Computed values

compound & space group & system & experiment & functional & remark & result \\
\hline
Ga2SeS & - & sheet, +0.5% biaxial strain in its plane & - & PBE & - & m$_{e}$* 0.19 m0 \\
costibite cobalt antimony sulfide & No. 31 & - & volume = 17.15 Å³/atom (diffraction) & PET-OMat-S (machine-learned potential) & - & V/N 17.2 Å^3/atom \\
orthorhombic Sn$_{3}$MgO$_{4}$ & No. 38 & - & - & PBE+D3(BJ) & - & E$_{form}$ -1.60 eV atom⁻¹ \\
orthorhombic W$_{2}$MoO$_{9}$ & No. 65 & - & - & WC & doubtful: the gap is so narrow that the bands may be crossed or inverted & calculated minimum direct band gap 0.913 eV \\